Calculated properties

crystal  space group  system  method  remark  result  lab value
Sr3Cd2O5  Immm  -  HSE  -  calculated E_g^dir 1.506 eV  -
Be4CdS6Sn  No. 10  -  HSE  doubtful: it relaxed to a cell whose proportions differ from the given one's by over 8%  calculated E_g^dir 1.388 eV  -
LuSe4Ta  No. 13  at 2 GPa  WC  -  calculated E_g^dir 0.519 eV  -
Ba4Ga6O12S  I-43m  on the lattice of Sr4Ga6O12S  DD-r2SCANH  -  calculated E_g^dir 4.968 eV; 50th-percentile optical transition energy 12.16 eV  -
HfMgN2  No. 156  -  r2SCANh  -  calculated E_g^dir 4.415 eV  -
AsGaIn4Sb4  No. 44  -  HSE  -  calculated E_g^dir 0.180 eV  -
RuO4 (ruthenium tetroxide)  No. 15  at 1.5 GPa  ωB97X  -  calculated E_g^dir 8.657 eV; 50th-percentile optical transition energy 11.89 eV  -
As2C2F12N2Te4  No. 14  -  DSH  -  calculated E_g^dir 3.239 eV  -
lanthanum zirconate pyrochlore  -  +2.4% biaxial strain in the (111) plane, other dimensions held  HSE  -  calculated E_g^dir 5.627 eV; strain-induced change in total energy 19.47 meV per atom; mean biaxial stress (tension positive) 8.601 GPa  -
C2H12F6N6Ti  No. 12  -  sX-LDA  -  calculated E_g^dir 4.044 eV  -
ScAl6GaN8  P3m1  +2.4% uniaxial strain along [0001]  DD-RSH-CAM  -  calculated E_g^dir 5.009 eV; 50th-percentile optical transition energy 10.53 eV  -
Cu3AsS4  I-42m  at 3 GPa  r²SCAN  doubtful: the gap is so narrow that the bands may be crossed or inverted  calculated E_g^dir 0.264 eV  Cu3AsS4 (I-42m) at ambient pressure: band gap = 1.2 eV
Pt4Sb6Sr  No. 15  -  HSE  doubtful: the gap is so narrow that the bands may be crossed or inverted  calculated E_g^dir 0.324 eV  -
CH5NO2  No. 7  -  DD-RSH-CAM  -  calculated E_g^dir 10.31 eV  -
ordered Al0.75Ga0.25O  No. 5  -2% biaxial strain in the (001) plane  LDA  -  calculated E_g^dir 2.504 eV  -
ordered Ge0.375Sn0.375Si0.25  No. 8  +1.5% biaxial strain in the (001) plane  r²SCAN  -  calculated E_g^dir 0.260 eV  -
C2INO  No. 2  -  evGW0@r2SCAN  -  calculated E_g^dir 5.163 eV  -
BTe  No. 164  on the lattice of BSe  HSE06+D3(BJ)  -  calculated E_g^dir 3.068 eV  -
C3H10Cl2N2O4  No. 2  -  DD-RSH-CAM  -  calculated E_g^dir 10.55 eV  -
NbO4Rb3  No. 121  +4.5% biaxial strain in the (100) plane  SCAN+rVV10  -  calculated E_g^dir 3.453 eV  -
C20H14S2  No. 14  -  PBEsol+D3(BJ)  -  calculated E_g^dir 1.225 eV  -
TlRbLi2TeSe  Pm  +3% biaxial strain in the (001) plane  HSEsol  -  calculated E_g^dir 2.142 eV  -
HgPbSe3Sn  No. 11  -  SOGGA  -  calculated E_g^dir 0.401 eV  -
S2Se2Sn5Te  No. 160  -  HSE  -  calculated E_g^dir 0.363 eV  -
AgCu2LiSe4Zr  No. 111  +1.5% shear strain between [001] and [100]  LDA  -  calculated E_g^dir 1.297 eV  -
MgAl10O16  R3m  +1.6% uniaxial strain along [1-100]  GW (G₀W₀@r2SCAN)  -  calculated E_g^dir 7.616 eV  -
ScSnBr5  Immm  -  EV93  -  calculated E_g^dir 2.474 eV  -
LaN2OTa  No. 69  +0.5% biaxial strain in the (100) plane  HSE  -  calculated E_g^dir 1.650 eV; strain-induced change in total energy 0.962 meV per atom; mean biaxial stress (tension positive) 2.619 GPa  unstrained LaN2OTa (alloy, Imma): band gap = 2.0 eV (optical measurement)
ordered PtS1.6Se0.4  No. 164  -  sX-LDA  -  calculated E_g^dir 1.069 eV  -
ordered Hf0.75Zr0.25S2  No. 166  +3.6% uniaxial strain along [1-100]  LDA  -  calculated E_g^dir 0.889 eV  -
delafossite AgInO2  R-3m  -  r2SCAN50  -  calculated E_g^dir 5.751 eV  smallest direct gap = 3.0 eV (3-layer polytype, powder, diffuse reflectance)
IKO2  No. 15  -  HSE  -  calculated E_g^dir 2.623 eV; 50th-percentile optical transition energy 8.640 eV  -